DFT results

Formula  Symmetry  Case  Method  Remark  Result  measured
Rh2O3  Pbcn  (100) surface  r²SCAN  -  surface energy per unit area 1.6 J m⁻²  -
wurtzite CdS  -  -  r²SCAN+rVV10  -  V/N 25 Å^3/atom  volume 25.12 Å³/atom (diffraction)
CdHg<sub>2</sub>SeTe<sub>2</sub>  Cmc2<sub>1</sub>, No. 36  -  r²SCANh  -  computed bandgap energy 0.5 eV  -
BeMgTe<sub>2</sub>  I-42d, No. 122  -  HSE06  -  highest principal lattice thermal conductivity at 300 K from the Peierls–Boltzmann equation with the HSE06 hybrid functional 17.03 W m-1 K-1  -
Ce4ZrO10  R-3m  -  r²SCAN+rVV10  -  magnetic moment per atom 0.0 μ_B/atom  -
As<sub>3</sub>OSr<sub>3</sub>Ta  Pnma, No. 62  temperature: 300, mass of: Sr, mass: 137.3  Boltzmann equation in r²SCAN+rVV10, with Sr's mass set to 137.3  -  average lattice thermal conductivity at 300 K (BTE, r2SCAN) with the atomic mass of one element changed 3.05 W m-1 K-1; r2SCAN Boltzmann-transport lattice thermal conductivity κ<sub>l</sub> along the best-conducting direction at 300 K after mass substitution on one element 3.67 W m-1 K-1; lattice thermal conductivity along the least conductive direction at 300 K (BTE, r2SCAN, one element's atomic mass modified) 2.09 W m-1 K-1; ratio of maximum to minimum directional lattice thermal conductivity at 300 K from the Boltzmann transport equation with r2SCAN and an altered atomic mass for one element 1.76; r2SCAN BTE isotope-pure κ<sub>ph</sub> at T = 300 K, averaged over directions, with one element assigned a different mass 3.08 W m-1 K-1; r²SCAN BTE mode-averaged phonon linewidth normalized by frequency at 300 K with mass substitution on one element 1.15 %  -
MgS<sub>5</sub>Zn<sub>4</sub>  P3m1, No. 156  -  HSE06  without LO-TO splitting  maximum zone-center phonon frequency (no LO-TO splitting) 417 cm⁻¹  -
Rb<sub>2</sub>S<sub>4</sub>Zn<sub>3</sub>  Ibam, No. 72  (001) face  r²SCAN  -  ionization energy 2.8 eV  -
BaCdRh  C2/m, No. 12  -  r²SCAN  -  phonon-limited resistivity at 300 K along the most conductive direction (r2SCAN) 39.84 μΩ·cm  -
Ag<sub>5</sub>Al<sub>6</sub>  C2/m, No. 12  spin-orbit: if heavy  linear response in r²SCAN  -  EPC constant λ 0.42  -
C<sub>2</sub>FeN<sub>7</sub>Sr<sub>6</sub>  P2<sub>1</sub>2<sub>1</sub>2, No. 18  (010) face  r²SCAN  -  ionization energy 2.8 eV  -
CaO<sub>4</sub>Tm<sub>2</sub>  Pnma, No. 62  -  r²SCAN  4f levels left out  computed bandgap energy 4.4 eV  -